{"formula": "demicheleite-(I) (BiSI)", "sg": "Pnma", "xc": "AM05", "electron band mass [m0]": 0.32}
{"formula": "triclinic C9H8ClNO3", "sg": "No. 2", "xc": "DFT-LDA", "electron band mass [m0]": 3.64}
{"formula": "hexagonal Pd3V", "sg": "No. 194", "xc": "GGA-PBEsol", "V/N [Å³/atom]": 14.1, "lab value": "Pd3V (I4/mmm): volume = 14.34 Å³/atom (diffraction)"}
{"formula": "tetragonal LuRh2ScTe2", "sg": "No. 115", "xc": "SCAN+rVV10", "E_f [eV atom⁻¹]": -1.23}
{"formula": "monoclinic Au2Ba3OSr", "sg": "No. 12", "case": "+1% uniaxial strain along [010]", "xc": "vdW-DF-cx", "calculated E_gap [eV]": 0.00}
{"formula": "GeSi7C2", "sg": "Imm2", "case": "at 6 GPa", "xc": "GGA-PBEsol", "longest C–neighbour distance in the first coordination sphere [angstrom]": 1.916, "ΔV/V_0 [%]": -12.24}
{"formula": "trigonal CGe3Si3Zr", "sg": "No. 156", "xc": "PET-OMAD-S (machine-learned potential)", "bulk modulus [GPa]": 93}
{"formula": "trigonal Al2InN4Y", "sg": "No. 156", "case": "-3% biaxial strain in the (0001) plane", "xc": "HSE", "calculated smallest valence-to-conduction band gap at the same k-point [eV]": 2.380}
{"formula": "tetragonal CuIn4Ni5", "sg": "No. 123", "xc": "WC", "density of states N(E) averaged over approximately E_F ± 0.2 eV [states/eV per atom]": 0.497}
{"formula": "orthorhombic BaGe6", "sg": "No. 63", "xc": "GGA-PBEsol", "V/N [Å³/atom]": 23.4, "lab value": "volume = 22.73 Å³/atom (293 K, diffraction)"}
{"formula": "hexagonal GeSi2", "sg": "No. 194", "xc": "LAK", "density of states N(E) averaged over approximately E_F ± 0.2 eV [states/eV per atom]": 0.437}
{"formula": "WPtNi2Al4", "sg": "R3m", "case": "+0.75% uniaxial strain along [11-20]", "xc": "DFT-LDA", "density of states N(E) averaged over approximately E_F ± 0.2 eV [states/eV per atom]": 0.557}
{"formula": "tetragonal Al5Cu2Ni2Rh", "sg": "No. 99", "case": "+1% biaxial strain in the (001) plane", "xc": "HSE12s", "calculated E_gap [eV]": 0.00}
{"formula": "monoclinic C2H4N4", "sg": "No. 14", "case": "at 1.5 GPa", "xc": "r2SCAN+rVV10", "remark": "doubtful", "hole effective mass m_h* harmonically averaged over directions [m0]": 5.070}
{"formula": "cubic Cr5Nb3", "sg": "No. 229", "xc": "AM05", "density of states N(E) averaged over approximately E_F ± 0.2 eV [states/eV per atom]": 0.651}
{"formula": "rhombohedral CaGe3Mn3O12Si", "sg": "No. 148", "case": "on the lattice of CaCu3SiGe3O12", "xc": "PBEsol+DMFT", "calculated E_gap [eV]": 3.23}